Simulation summary

At the SevenNet-l3i5 (machine-learned potential) level, trigonal InCuNi in P3m1 shows an atomic volume of 15 Å3/atom.
According to PET-OMat-S (machine-learned potential), Ag2CoO2 in R-3m has an atomic volume of 12 Å3/atom.
At the MACE-MPA-0 (machine-learned potential) level, HfTiGe2 in Pmma (+1.5% biaxial strain in the (001) plane) (remark: doubtful) shows an atomic volume of 18 Å3/atom.
At the r²SCAN level, Si2N2O in Imm2 shows an atomic volume of 12 Å3/atom. Measurements on Si2N2O (Cmc21) find a volume of 11.70 Å³/atom (diffraction).
At the PBE level, orthorhombic SnZnCdO4 in Pmma shows an atomic volume of 13 Å3/atom.
According to PBEsol, tetragonal GeC in I-4m2 has an atomic volume of 12 Å3/atom.
At the EAM (force field) level, tetragonal AlCuPt2 in P4/mmm (under uniaxial strain of +1.2% in the [001] direction) (remark: doubtful: it relaxed to a cell whose proportions differ from the given one's by over 8%) shows an atomic volume of 14 Å3/atom.
At the PBEsol level, tetragonal Au4NI in I-4m2 shows an atomic volume of 19 Å3/atom.
At the rev-vdW-DF2 level, hexagonal TaSeS in P-6m2 shows an atomic volume of 21 Å3/atom.
According to LDA, rhombohedral InSbSe3 in R3m has an atomic volume of 25 Å3/atom.
According to PET-OMAD-S (machine-learned potential), hexagonal LaSb2As3 in P-6m2 ((10-10) in-plane biaxial strain of -0.75%) has an atomic volume of 26 Å3/atom.
At the LDA level, rhombohedral ordered AlAs0.5Sb0.5 in R3m shows an atomic volume of 25 Å3/atom.
At the PBE level, trigonal ordered Sn0.0625Ge0.5625Si0.375 in P3m1 ((0001) in-plane biaxial strain of -1.2%) shows an atomic volume of 23 Å3/atom.
According to r²SCAN, rock salt LaTe has an atomic volume of 34 Å3/atom. In the lab, LaTe (Fm-3m) shows a volume of 33.32 Å³/atom (diffraction).
At the MACE-MPA-0 (machine-learned potential) level, tetragonal HfGeO4 in P-42_1m shows an atomic volume of 11 Å3/atom. Experimentally, HfGeO4 (I41/a) has a volume of 10.34 Å³/atom (diffraction).
According to SCAN, In3GaN4 in P3m1 has an atomic volume of 15 Å3/atom.
According to PBE, monoclinic AlGa3In2N6 in Cm has an atomic volume of 13 Å3/atom.
At the CHGNet 0.3.0 (machine-learned potential) level, trigonal Ir3Ru4 in P3m1 (under uniaxial strain of +0.75% in the [11-20] direction) shows an atomic volume of 14 Å3/atom.
According to PET-OMat-S (machine-learned potential), rhombohedral AlGaB3N5 in R3m has an atomic volume of 8 Å3/atom.
At the PBEsol level, γ-Si3N4 in Fd-3m (-1.2% biaxial strain in the (001) plane) shows an atomic volume of 8 Å3/atom. Experiment gives unstrained Si3N4 (P63/m) a volume of 10.42 Å³/atom (diffraction).
At the PET-OMAD-S (machine-learned potential) level, Heusler SnFe2Ti ((001) in-plane biaxial strain of -1.5%) shows an atomic volume of 13 Å3/atom. As measured, unstrained SnFe2Ti (Fm-3m) has a volume of 14.01 Å³/atom (diffraction).
At the EAM (force field) level, trigonal AlCuAg in P3m1 shows an atomic volume of 15 Å3/atom.
At the PBE level, cubic AlCsO2 in Fd-3m ((001) in-plane biaxial strain of -1%) shows an atomic volume of 17 Å3/atom. Measurements on unstrained AlCsO2 (Fd-3m) find a volume of 16.60 Å³/atom (diffraction).
At the PET-OMat-S+D3(BJ) (machine-learned potential) level, monoclinic Bi2Sb2Se3Te3 in Cm (under uniaxial strain of -2% in the [010] direction) shows an atomic volume of 30 Å3/atom.